Simulation summary

Ti3VRu2Si4 (space group Amm2) by r2SCAN -> volume per atom 14 Å³/atom
Ba2Lu2O5 (space group Ima2) by TPSSh -> theoretical band gap 3.4 eV
Nb8Ta3AlMo4 (space group Pm-3m) by r2SCAN -> near-Fermi-level density of states (DOS, window half-width ≈ 0.4 eV) 0.873 states/eV per atom
CdPb3S3Se (space group R3m) by PBEsol -> hole effective mass mh* harmonically averaged over directions 0.311 m_e
C2Cl4N3P (space group Cmcm), pressurized to 1.5 GPa by HSE06+D3 -> volume per atom 18 Å³/atom
Pd3NiAu2 (space group P4/mmm), moments aligned ferromagnetically by LDA -> near-Fermi-level density of states (DOS, window half-width ≈ 0.4 eV) 1.089 states/eV per atom, spin polarization near the Fermi level -31.60 %, maximum local spin moment 0.807 Bohr magnetons
TaW3SSe7 (space group P3m1) by SCAN+rVV10 (remark: doubtful: it includes the strain energy of another functional's geometry) -> E_f -0.6 eV/atom
Y3ScGa2Se6 (space group Cm) by LDA -> near-Fermi-level density of states (DOS, window half-width ≈ 0.4 eV) 0.492 states/eV per atom
LaYScAlO6 (space group R3), -0.8% biaxial strain in the (0001) plane by PBEsol -> lattice strain perpendicular to the (0001) planes 0.602 %
PbSnO3 (space group R-3), on the lattice of CaSnO3 by HSE06 -> theoretical smallest direct gap 3.215 eV; vs measured: unstrained PbSnO3 (Fd-3m): band gap = 2.8 eV (powder, UV-vis diffuse reflectance)
GeSi5 (space group R32) by PET-OMat-S (machine-learned potential) -> volume per atom 21 Å³/atom
Ca3W2N6 (space group I4/mmm), (001) in-plane biaxial strain of -1% by HSE06 -> near-Fermi-level density of states (DOS, window half-width ≈ 0.4 eV) 0.049 states/eV per atom
Ti4Mo (space group I4/m), uniaxially strained by +1.5% along [100] by r2SCAN -> cell length c 3.202 Å, density 5.654 g/cc, average nearest-neighbor distance ⟨dNN⟩ 2.659 Å, smallest first-neighbour distance of molybdenum 2.636 Å, longest Mo–X distance (X = first-shell neighbor) 2.695 Å, average strain perpendicular to the loading direction -0.598 %
Ir5Sn2 (space group P4/mmm) by HISS (remark: doubtful: it relaxed to a cell whose proportions differ from the given one's by over 8%) -> minimum optical phonon frequency ω_min at the Γ point (imaginary modes negative) 75.16 cm^-1
HgZnO2 (space group R-3m), -0.8% biaxial strain in the (10-10) plane by SCAN (remark: doubtful: a label or description may not fit the structure that was computed) -> hole effective mass mh* harmonically averaged over directions 1.205 m_e
Rh2Pd2SbAs (space group P4mm), uniaxially strained by -1% along [110] by PBEsol -> volume per atom 16 Å³/atom